DFT results

HSE06 gives ordered In$_{0.25}$Al$_{0.75}$As$_{0.5}$Sb$_{0.5}$ (R3m, rhombohedral) (+3% equibiaxial strain in (0001)) a lattice constant a of 4.394 Å, a lattice constant c of 41.21 Å, a density of 4.259 g/cm³, a mean distance to the nearest neighbour of 2.604 Å, a shortest distance from As to its first shell of neighbours of 2.458 Å and a longest distance from As to its first shell of neighbours of 2.676 Å.
PBEsol predicts that ordered Sr$_{1.5}$Ca$_{0.5}$Mg (P4/mmm, tetragonal) (remark: doubtful) has a Drude plasma energy (along c) of 2.523 eV.
r2SCAN predicts that SrMg$_{2}$P$_{2}$ (P$\bar{3}$m1, trigonal) (uniaxial strain ε = +0.8% along [0001]) (remark: without LO-TO splitting) has a highest zone-center phonon frequency of 313 cm-1.
SevenNet-l3i5 (machine-learned potential) gives ZnSnAsSb (R3m, rhombohedral) a lowest optical phonon at the zone centre (negative if imaginary) of 36.19 cm⁻¹.
HSE06+BSE predicts that LiYCl4 (C2/m) (-1% uniaxial strain along [010]) has a binding energy of the lowest direct exciton of 1.218 eV and a refractive index at 589 nm with excitons of 1.883.
PET-OMat-S (machine-learned potential) predicts that AgGa$_{2}$AsTe$_{2}$ (I$\bar{4}$m2, tetragonal) has a highest zone-centre vibration of the computed cell of 232.8 cm⁻¹.
HSE06 predicts that AlBiO4 (Cmmm) has a lattice constant a of 6.439 Å, a lattice constant b of 6.540 Å, a lattice constant c of 3.142 Å, a density of 7.529 g/cm³, a mean distance to the nearest neighbour of 1.943 Å and a mean distance from Bi to its 6 nearest neighbours of 2.074 Å.
PET-MAD-S 1.6 (machine-learned potential) gives hexagonal ZrO (uniaxial strain ε = +1.6% along [1$\bar{1}$00]) (remark: without LO-TO splitting) a highest zone-center phonon frequency of 541 cm-1.
HSE06 predicts that GaB$_{4}$N$_{4}$P (R3m, rhombohedral) has a theoretical band gap of 0.49 eV.
PBEsol gives Mg$_{2}$CdO$_{3}$ (Immm, orthorhombic) a theoretical smallest direct gap of 2.498 eV.
Measurements on unstrained MgTe (P63mc) find a volume of 32.42 Å³/atom (diffraction). r2SCAN gives B3 MgTe (-1% equibiaxial strain in (111)) a volume of 33.3 Å³/atom.
PBEsol gives CaSnSSe (Pmm2, orthorhombic) (remark: without LO-TO splitting) a highest zone-center phonon frequency of 202 cm-1.
SevenNet-l3i5 (machine-learned potential) gives Ba4As2ClBr (P2/m) (remark: without LO-TO splitting) a highest zone-center phonon frequency of 161 cm-1.
PBEsol gives Ga$_{7}$P$_{2}$As$_{2}$Sb$_{3}$ (R3m, rhombohedral) (constrained to the In$_{7}$P$_{2}$As$_{2}$Sb$_{3}$ lattice) (remark: without LO-TO splitting) a highest zone-center phonon frequency of 267 cm-1.
HSE06 predicts that ordered Mg$_{0.75}$Zn$_{0.25}$SiO$_{3}$ (C2, monoclinic) has a theoretical band gap of 6.06 eV.
PET-OMat-S+D3(BJ) (machine-learned potential) gives ordered Ga$_{0.25}$Al$_{0.75}$As (P$\bar{4}$3m, cubic) (+3% equibiaxial strain in (001)) an energy relative to the unstrained cell of 13.03 meV/atom and a mean in-plane stress, positive in tension of 2.975 GPa.
HSE06 predicts that ZnIn$_{3}$AsTe$_{4}$ (P1, triclinic) has a formation energy of -0.47 eV/atom.
evGW0@PBEsol predicts that LaSCl (Pnma, orthorhombic) has a theoretical band gap of 3.46 eV.
OFR2 gives Mg$_{2}$Rh (C2/m, monoclinic) a density of states within about 0.4 eV of the Fermi level of 0.337 states/eV per atom.
PBEsol gives Mg2Zn2TeS3 (Cm) a bulk modulus of 58 GPa.
r2SCAN predicts that HfNbNi (Ima2) has a phonon-limited resistivity at 300 K of 63.9 μΩ cm.
HSE06 gives SiS$_{2}$ (Pna2$_{1}$, orthorhombic) a theoretical band gap of 4.18 eV.
BEEF-vdW predicts that Ca2SrZr2O7 (I4/mmm) has a theoretical smallest direct gap of 3.550 eV.
HSE06 predicts that Hf$_{2}$GaC (P6$_{3}$/mmc, hexagonal) (remark: without LO-TO splitting) has a highest zone-center phonon frequency of 615 cm-1.